formula	symmetry	case	method	remark	result	lab value
MgCu2F12	P-4m2	-	rev-vdW-DF2	doubtful	effective mass of electrons 0.77 m_0	-
chalcopyrite CuGaS2	-	-	DFT (LDA)	-	m_h* (harmonic average over directions) 0.318 m_0	hole mass 0.69 m_e (chalcopyrite)
GdY3Lu4O12	Pm	-	DFT-HSE06	-	magnetization M 0.3 Bohr magnetons per atom	-
HgTe	P3221	-3.6% uniaxial strain along [0001]	DFT (LDA)	-	strong-absorption edge at α = 10 × 10⁴ cm⁻¹ 1.459 eV; reflectance R at λ = 589 nm 57.34 %; index of refraction n for 589 nm light 4.405; extinction coefficient k at 589 nm 3.477; index of refraction n for 193 nm light 1.190; extinction coefficient k at 193 nm 1.819	unstrained HgTe (F-43m): refractive index 3.7
CdSnAsSb	Cc	-	MACE-MPA-0 (machine-learned potential)	-	softest optical mode frequency at q = 0 (negative if unstable) 27.37 cm-1	-
MgSc3Se	Cmcm	-	SevenNet-l3i5 (machine-learned potential)	doubtful: it relaxed to a cell whose proportions differ from the given one's by over 8%; without LO-TO splitting	highest optical phonon frequency at Γ 275 cm-1	-
K6H4ClF	C2/m	-	optB88-vdW	doubtful	m_h* (harmonic average over directions) 3.266 m_0	-
Al5N3Sb2	I4/mmm	-	DFT-PBEsol	-	E_f -0.4 eV per atom	-
Y5CoAu4	P4/mmm	-	PET-OMat-S (machine-learned potential)	-	elastic tensor component C44 32.12 GPa; Poisson's ratio (Voigt–Reuss–Hill average) 0.350; v_L (polycrystal) 3.548 km/s; transverse acoustic velocity v_T in polycrystalline form 1.702 km/s; Debye characteristic temperature from elastic data 201.9 K	-
NbSn	I4/mmm	-	DFT-r2SCAN	-	theoretical E_gap 0.0 eV	-
Sr3Mg2P4	C2/m	fixed Sr3Mg2As4 cell	DFT-HSE06	-	theoretical smallest valence-to-conduction band gap at the same k-point 0.557 eV	-
SrCu2O3	Pmmn	at 10 GPa	PBEsol+DMFT	-	largest screened d-shell local moment in the paramagnetic phase 0.776 μB; largest instantaneous d-electron local moment 0.914 μB	-
Mo4Co3Ir	Pmm2	-	SCAN+rVV10	-	electronic density of states near the Fermi level (within about 0.2 eV) 0.880 states/eV per atom	-
MgH2	Fm-3m	-	DFT-HSE06	-	average volume per atom 9 Å³ per atom	MgH2 (P42/mnm): volume 10.27 Å³/atom (diffraction)
InGa3Al2N6	C222	under biaxial strain of -3% in the (001) plane, other dimensions fixed	DFT-PBEsol	-	theoretical smallest valence-to-conduction band gap at the same k-point 2.054 eV	-
W3SnSe8	P-6m2	-	r2SCAN-L	doubtful: it includes the strain energy of another functional's geometry	E_f -0.4 eV per atom	-